At the DFT (r2SCAN) level, lithium calcium orthosilicate (Li2CaSiO4) (I-42m) shows a maximum thickness-mode coupling k_t² for longitudinal bulk acoustic waves of 4.9 %, a largest d33 over all crystal orientations of 7.3 pC/N, a maximum longitudinal piezoelectric constant e33 of 0.89 C/m2, a highest e31,f of a substrate-clamped film of 1.42 C/m2, a piezoelectric voltage coefficient g33 along the direction of its maximum of 79.9 mV m/N and a (e31,f²/ε)_max of 19.0 GPa.

According to hybrid DFT (HSE06), LiSnN (R-3m) has a computed smallest direct band-gap energy Eg,dir of 1.78 eV.

According to r²SCAN, of the electrons alone, at long wavelengths, Sr(N3)Cl (P21/m) has a linear birefringence of 0.331 and a refraction index of 1.761.

At the r²SCAN+rVV10 level, NaSnBi (P63mc) shows a magnetization M of 0.00 μ_B/atom.

According to hybrid DFT (HSE06), Li2BeSbH (P3m1) has a computed smallest direct band-gap energy Eg,dir of 2.37 eV and a density ρ of 3.01 g cm⁻³.

According to DFT (r2SCAN), vaterite calcium carbonate (Ama2 model) (remark: without LO-TO splitting) has a maximum zone-center phonon frequency (no LO-TO splitting) of 1563 cm⁻¹. Measurements on CaCO3 (Pnma) find a highest zone-centre phonon of 1575 cm⁻¹ (298 K, Raman spectroscopy).

According to at 1064 nm, r²SCAN carried to HSE06's gap by Miller's rule, RbKCdSiS4 (I-4) (wavelength: 1064) has a d_eff (1064 nm, best phase-matching direction) of 8.62 pm/V, a d_eff²/n³ for phase-matched SHG at 1064 nm of 9.438 pm²/V², a Kurtz–Perry effective NLO coefficient dKP at a fundamental wavelength of 1064 nm of 7.66 pm/V and a max. d_SHG (all polarizations parallel, λ = 1064 nm) of 10.47 pm/V.

At the hybrid DFT (HSE06) level, Ca3Lu2Hf3O12 (Ia-3d) shows a computed band gap of 5.53 eV.

At the DFT (r2SCAN) level, KGe2H (P63mc) shows a formation enthalpy of -0.16 eV per atom.

At the r²SCAN+rVV10, for the best-conducting or the mean polarisation level, MgNiN (P-6m2) shows a photon energy at which the imaginary part of the interband dielectric function reaches 1 (highest-conductivity polarization or polarization average) of 0.52 eV and a lowest plasmon resonance energy (max-conductivity or avg. polarization) of 7.10 eV.

According to DFT (r2SCAN), lithium aluminum disulfide (LiAlS2) (R-3m) has a formation enthalpy of -1.41 eV per atom.

At the anisotropic Eliashberg theory in r²SCAN level, Tl5Se4 (P-3m1) shows a Tc within anisotropic Migdal-Eliashberg theory at the r2SCAN level of 0.8 K.